Calculated properties

ordered BaLaCuS2Te0.5Se0.5 in Amm2
functional: PET-MAD-S 1.6 (machine-learned potential)
ΔEf: -1.9 eV/atom

CdPb4S5 in I4
functional: DFT (LDA)
ΔEf: -0.7 eV/atom

Au2AgZn4 in R-3m, on the lattice of Au2CuZn4
functional: r2SCAN+SOC
average DOS within approximately ±0.2 eV of the Fermi level: 0.243 states/eV per atom

CdInGaSe2Te2 in C2, -1.2% uniaxial strain along [001]
functional: r2SCAN+SOC
average volume per atom: 31 Å^3/atom

Al2Ga2PN3 in P3m1
functional: DFT-PBEsol
elastic-constant Debye temperature TD: 570.7 K

InSc2LaN4 in I4/mmm
functional: evGW@r2SCAN
theoretical electronic band gap: 1.2 eV

RhNbZr2 in P4/mmm
functional: DFT-r2SCAN
ΔEf: -0.4 eV/atom

NbInF6 in Fm-3m
functional: DFT-PBEsol
average volume per atom: 25 Å^3/atom

Ag5MgSr in I-4m2
functional: HSE12s
theoretical electronic band gap: 0.0 eV

FeNbSb half-Heusler, ε_biax = -3% in the (001) plane, all other strains zero
functional: GW (G0W0 from HSE06)
theoretical electronic band gap: 0.3 eV
experimental value: unstrained FeNbSb (F-43m): band gap = 0.41 eV (room-temperature FTIR reflectance)

NiCuYGe2 in I-4m2
functional: DFT-HSE06
remark: doubtful: it includes the strain energy of another functional's geometry
ΔEf: -0.7 eV/atom

Si3C in P-3m1
functional: DFT (LDA)
average DOS within approximately ±0.2 eV of the Fermi level: 0.207 states/eV per atom

GaAuTi in F-43m
functional: PET-OMat-S (machine-learned potential)
minimum optical phonon frequency ω_min at the Γ point (imaginary modes negative): 177.7 cm-1

Ca8BaAs6 in R-3
functional: optB88-vdW
remark: doubtful: it includes the strain energy of another functional's geometry
ΔEf: -1.2 eV/atom

CuBiO2 in P63/mmc
functional: PET-OMAD-S (machine-learned potential)
average volume per atom: 17 Å^3/atom

CaCo2SiGa in I4mm
functional: MACE-MPA-0 (machine-learned potential)
C44: 48.21 GPa
Poisson's ratio (Voigt–Reuss–Hill average): 0.274
polycrystalline longitudinal sound velocity: 5.215 km s⁻¹
shear sound speed (polycrystalline): 2.909 km s⁻¹
elastic-constant Debye temperature TD: 383.3 K

LuLaO2 in R-3m
functional: vdW-DF-C09
average DOS within approximately ±0.2 eV of the Fermi level: 0.211 states/eV per atom

In4NSb3 in P3m1
functional: DFT-PBEsol
remark: without LO-TO splitting
highest Γ-point phonon frequency: 492 cm-1

F in Fmmm
functional: DFT (LDA)
remark: without LO-TO splitting
highest Γ-point phonon frequency: 914 cm-1

Al2FeMn in P4/mmm, ε_biax = +2% in the (100) plane, all other strains zero
functional: DFT (LDA)
average DOS within approximately ±0.2 eV of the Fermi level: 0.895 states/eV per atom
Fermi velocity averaged over the Fermi surface: 2.498 10⁵ m/s
spin polarisation in the vicinity of the Fermi level: -45.51 %
highest spin moment of any atom: 2.095 Bohr magnetons

In3PSb2 in Imm2
functional: DFT-PBEsol
shear modulus (VRH average): 23.38 GPa
Young's modulus E in the Hill approximation: 60.51 GPa
Poisson's ratio (Voigt–Reuss–Hill average): 0.294
empirically predicted hardness HV: 3.530 GPa
polycrystalline longitudinal sound velocity: 3.825 km s⁻¹
shear sound speed (polycrystalline): 2.066 km s⁻¹

SrZrF6 in Fm-3m
functional: AM05
remark: doubtful
effective mass of electrons: 3.29 m_e

Sr2InO3Cl in P4/nmm, on the lattice of Ba2InO3Cl
functional: r2SCAN+D3(BJ)
minimum optical phonon frequency ω_min at the Γ point (imaginary modes negative): -74.43 cm-1
⟨ε∞⟩: 3.438
mean long-wavelength refractive index: 1.854
ne − no: -0.047

Sn2HfSiO6 in R3, -1% biaxial strain in the (0001) plane
functional: DFT-HSE06
theoretical direct band gap: 4.207 eV